Simulation summary

HSE06 run on Ga₂SeS in Pnma finished: computed minimum vertical gap between the valence and conduction bands = 2.12 eV
HSE06 run on Li₂ZrS₃ in P1̄ finished: computed minimum vertical gap between the valence and conduction bands = 2.08 eV
PBEsol run on NaTi₂N₃ in P3̄m1 finished: computed minimum vertical gap between the valence and conduction bands = 1.40 eV
HSE06 run on LiSiAsS in P3m1 finished: computed minimum vertical gap between the valence and conduction bands = 2.33 eV
LDA run on Ca₃Ga₄MoO₁₂ in Ia3̄ finished: computed minimum vertical gap between the valence and conduction bands = 2.04 eV
HSE06 run on BaAgTeBr in P4/nmm finished: computed minimum vertical gap between the valence and conduction bands = 1.61 eV
HSE06 run on KAu₃S₂ in P6₃/mmc finished: computed minimum vertical gap between the valence and conduction bands = 1.82 eV
HSE06 run on AcCrS₃ in Imma finished: computed minimum vertical gap between the valence and conduction bands = 1.48 eV
r2SCAN run on Ba(SCN)₂ in P4̄m2 finished: computed minimum vertical gap between the valence and conduction bands = 3.70 eV
HSE06 run on SbOBr in Pbcm finished: computed minimum vertical gap between the valence and conduction bands = 3.29 eV
HSE06 run on NaMg4AlP4 in C2/m finished: computed minimum vertical gap between the valence and conduction bands = 1.58 eV
HSE06 run on Ge₄As₂Te₇ in R3̄m finished: computed minimum vertical gap between the valence and conduction bands = 0.43 eV
HSE06 run on Ba₃GeBr₂ in Immm finished: computed minimum vertical gap between the valence and conduction bands = 0.26 eV
r2SCAN run on Ca2HfTe4 in Cmmm finished: computed minimum vertical gap between the valence and conduction bands = 0.84 eV
HSE06 run on LiGeSbTe₃ in P3₁ finished: computed minimum vertical gap between the valence and conduction bands = 1.14 eV
HSE06 run on Dion–Jacobson RbCa₂Nb₃O₁₀ finished: computed minimum vertical gap between the valence and conduction bands = 3.54 eV
HSE06 run on ZnTe finished: computed minimum vertical gap between the valence and conduction bands = 2.32 eV; vs experimental value: band gap 2.39 eV (2 K)
HSE06 run on NaLiH₂ in R3̄m finished: computed minimum vertical gap between the valence and conduction bands = 5.22 eV
HSE06 run on orthorhombic Ag₂CrO₄ finished: computed minimum vertical gap between the valence and conduction bands = 2.49 eV
HSE06 run on Na₅Li₄Ta₃S₁₂ in I4̄2m finished: computed minimum vertical gap between the valence and conduction bands = 3.88 eV, mass per unit volume = 2.96 g/cm³
HSE06 run on KSbS₂ in P2₁/c finished: computed minimum vertical gap between the valence and conduction bands = 2.30 eV; vs experimental value: KSbS2 (C2/c): band gap 1.67 eV (polycrystal, 300 K, database entry flagged as not calculated)
HSE06 run on RbTaO₃ in Amm2 finished: computed minimum vertical gap between the valence and conduction bands = 4.42 eV, computed electronic band gap E_g with SOC included = 3.71 eV
HSE06 run on SrGaI₅ in I4̄ finished: computed minimum vertical gap between the valence and conduction bands = 3.32 eV, mass per unit volume = 4.11 g/cm³, formation energy with respect to competing phases = 53 meV/atom
HSE06+D3 run on SbPoI in P3m1 finished: computed minimum vertical gap between the valence and conduction bands = 0.39 eV, mass per unit volume = 7.34 g/cm³, formation energy with respect to competing phases = -31 meV/atom